DFT results

ThIrI [P-3m1] | r2SCAN+rVV10 | volume per atom 30.6 Å3/atom
orthorhombic ScMnCsSe3 [Cmcm, No. 63] | r2SCAN+rVV10 | volume per atom 28.0 Å3/atom
CaBe(CO3)2 [C2] | hybrid DFT (HSE06) | volume per atom 10.9 Å3/atom
CuAuCl4 [Pccm] | r2SCAN+D4 | volume per atom 24.7 Å3/atom
fluorite-type In2Au | DFT (r2SCAN) | volume per atom 23.6 Å3/atom; vs measured: volume = 22.91 Å³/atom (diffraction)
rhombohedral Ta3C2 [R-3m, No. 166] | DFT (r2SCAN) | volume per atom 12.7 Å3/atom
rhombohedral SrSiF6 [R-3m, No. 166] | r2SCAN0 | volume per atom 11.4 Å3/atom
trigonal Y2CaC [P-3m1, No. 164] | DFT (r2SCAN) | volume per atom 27.3 Å3/atom
Pd2TeCl2 [Imm2] | optB86b-vdW | volume per atom 22.5 Å3/atom
tetragonal MnScH4 [P4/mmm, No. 123] | DFT (r2SCAN) | volume per atom 8.2 Å3/atom
monoclinic MnCs2O3 [C2, No. 5] | r2SCAN+U | volume per atom 22.3 Å3/atom
Mn4Fe4Co7Si5 [R3m] | DFT (r2SCAN) | volume per atom 11.0 Å3/atom
monoclinic Sn2Ag2Se3 [Cm, No. 8] | DFT-PBE | volume per atom 25.6 Å3/atom
orthorhombic OsNi2W2Si [Cmcm, No. 63] | DFT (r2SCAN) | volume per atom 12.9 Å3/atom
cubic Co2Si [Fm-3m, No. 225] | DFT-PBE | volume per atom 12.2 Å3/atom; vs measured: Co2Si (Pnma): volume = 10.89 Å³/atom (diffraction)
trigonal MgCuLiS2 [P3m1, No. 156] | DFT-PBEsol | volume per atom 15.2 Å3/atom
ThRhPtSi [Cmcm] | DFT (r2SCAN) | volume per atom 19.0 Å3/atom
Cs8Co2S5Br3 [Cm] | r2SCAN+rVV10 | volume per atom 37.2 Å3/atom
monoclinic Ag4KF4 [C2/m, No. 12], without spin polarization | DFT (r2SCAN) | volume per atom 15.9 Å3/atom
orthorhombic Mn3Nb2TaC [Fdd2, No. 43] | DFT (r2SCAN) | volume per atom 14.2 Å3/atom
cubic Ru2TaB [Fm-3m, No. 225] | DFT (r2SCAN) | volume per atom 13.0 Å3/atom
K3CoO4 [I-42m] | r2SCAN+U | volume per atom 18.0 Å3/atom
orthorhombic SnMgLi2Se4 [Pmn2_1, No. 31] | r2SCAN+rVV10 | volume per atom 25.4 Å3/atom
orthorhombic SnNa2Se3 [Imm2, No. 44] | r2SCAN+rVV10 | volume per atom 31.2 Å3/atom
cubic PbCs [Pm-3m, No. 221] | DFT-PBE | volume per atom 64.9 Å3/atom
Li4Ba3Ti2N6 [P21/c] | r2SCANh | volume per atom 14.9 Å3/atom
NaBa2ZrN3 [P4/nmm] | DFT (r2SCAN) | volume per atom 18.9 Å3/atom
cubic Rh2Sb [Fm-3m, No. 225] | DFT (r2SCAN) | volume per atom 18.0 Å3/atom; vs measured: Rh2Sb (Pnma): volume = 15.89 Å³/atom (diffraction)
triclinic Hf4Y2O11 [P1, No. 1] | DFT-PBE | volume per atom 12.4 Å3/atom
orthorhombic Ti5SiAs2 [Amm2, No. 38] | DFT (r2SCAN) | volume per atom 15.6 Å3/atom
orthorhombic Pt3AgO6 [Cmmm, No. 65] | DFT (r2SCAN) | volume per atom 11.7 Å3/atom
Y2Ni2In [Cmmm] | DFT (r2SCAN) | volume per atom 20.3 Å3/atom